Cs2TlBiCl6 (Fm-3m) was studied in vdW-DF2, where its E<sub>f</sub> equals -1.88 eV atom⁻¹.

9R-zinc sulfide was studied in DFT-PBEsol, where its B<sub>0</sub> equals 79 GPa. Experimentally, ZnS (zincblende, F-43m) has a bulk modulus of 76.9 GPa (experimental value quoted from literature).

Lu<sub>2</sub>Ni<sub>2</sub>O<sub>7</sub> (Fd-3m) was studied in LDA+U, where its average volume per atom equals 9.8 Å3/atom.

Within WC, AuFe (Pm-3m) (remark: not the ground state) is found to have a net spin moment of 1.48 Bohr magnetons per atom.